DFT results

* Co3Ta4 (P6/mmm, hexagonal): vdW-DF-C09 density of electronic states g(E) within roughly 0.2 eV on either side of the Fermi level 0.934 states/eV per atom
* NaInAs2O7 (C2): optB88-vdW (remark: doubtful: it includes the strain energy of another functional's geometry) formation enthalpy -1.6 eV atom⁻¹
* TiAuB (Cmcm): PET-OMAD-S (machine-learned potential) frequency of the lowest Γ-point optical mode (negative values denote imaginary frequencies) 110.7 cm⁻¹
* 2H-AgAlO2, -0.75% biaxial strain in the (11-20) plane: DFT (PBEsol) (remark: without LO-TO splitting) highest-frequency Γ mode without LO–TO splitting 793 cm⁻¹ [observed: unstrained AgAlO2 (3-layer polytype, R-3m): highest zone-centre phonon = 711 cm⁻¹ (powder, Raman)]
* Li5O4Y (C2/m, monoclinic): DFT (r2SCAN) density 2.810 g/cc, nearest-neighbor distance averaged over all atoms 1.968 angstrom, lattice parameter along the a axis 4.686 angstrom, b 10.30 angstrom, c-axis length 4.636 angstrom, β (conventional cell) 97.66 °
* O8Zn6Zr (Fm-3m, cubic): DFT (r2SCAN) static dielectric constant κ 27
* Cd3Hg2MgS6 (P3m1, trigonal): N12 harmonic mean of the directional hole effective masses 0.344 m₀, G_VRH 18.77 GPa, VRH-averaged elastic modulus E 50.86 GPa, c11 85.11 GPa, c12 48.60 GPa
* MnFeNiGa (F-43m): hybrid DFT (HSE06) (remark: doubtful) volume per atom 13 Å3/atom
* AgRu2W (Ama2, orthorhombic): hybrid DFT (HSE06) density of electronic states g(E) within roughly 0.2 eV on either side of the Fermi level 0.603 states/eV per atom
* BiF8Na5 (C2/m, monoclinic), on the lattice of Ag5BiF8: hybrid DFT (HSE06) calculated minimum direct band gap 6.140 eV
* Au2K2SSe3 (Amm2, orthorhombic): optB88-vdW effective mass of electrons 0.71 m₀
* Co3Si (Pm-3m, cubic), +0.75% biaxial strain in the (111) plane: HISS density of electronic states g(E) within roughly 0.2 eV on either side of the Fermi level 0.148 states/eV per atom, spin polarization near the Fermi level 74.03 %, maximum atom-resolved spin moment 1.724 μ_B, strain energy E_s 1.523 meV per atom, average in-plane stress (tensile positive) 2.776 GPa
* AlHg2LiSe4 (I-4, tetragonal): LC-ωPBE+SOC calculated energy gap 6.1 eV
* MgFeO2 (I41/amd): hybrid DFT (HSE06) magnetic moment per atom 1.0 μ_B/atom
* Th3P4-type Ti3N4 (I-43d): DD-RSH-CAM calculated minimum direct band gap 0.985 eV
* F6SrTe (Fm-3m, cubic): SevenNet-0 (machine-learned potential) volume per atom 23 Å3/atom
* NbTa2W2 (I4mm, tetragonal): DFT (PBEsol) c33 355.4 GPa, c44 54.50 GPa, isotropic Poisson ratio (VRH) 0.374, longitudinal sound velocity v_l (polycrystalline) 4.496 km s⁻¹, polycrystalline transverse sound velocity 2.017 km s⁻¹, elastic Debye temperature θ_D 264.9 K
* AsB5N3P (Imm2, orthorhombic): revTPSS effective mass of electrons 0.29 m₀
* BiO4V (C2, monoclinic): DFT (PBEsol) calculated energy gap 2.8 eV
* CGaSc2Zr (P4/mmm, tetragonal), on the lattice of Sc2TiGaC: PET-OMat-S (machine-learned potential) frequency of the lowest Γ-point optical mode (negative values denote imaginary frequencies) 135.6 cm⁻¹
* Hf2N6NbTi3 (P-3m1, trigonal): DFT-LDA (remark: doubtful: it includes the strain energy of another functional's geometry) formation enthalpy -2.0 eV atom⁻¹
* MAX-phase InNZr2, +1.5% biaxial strain in the (0001) plane: DFT (r2SCAN) (remark: without LO-TO splitting) highest-frequency Γ mode without LO–TO splitting 486 cm⁻¹
* CdClIO2Pb2 (Cm, monoclinic): r2SCAN+rVV10 harmonic mean of the directional hole effective masses 1.357 m₀, max. Γ phonon freq. (computed cell) 450.7 cm⁻¹, energy of mixing ΔE_mix (reference states: Pb2CdO2Cl2 and Pb2CdO2I2, both in space group C2/m) 12.32 meV per atom
* Be5STe4 (R3m, rhombohedral): hybrid DFT (HSE06) calculated energy gap 2.4 eV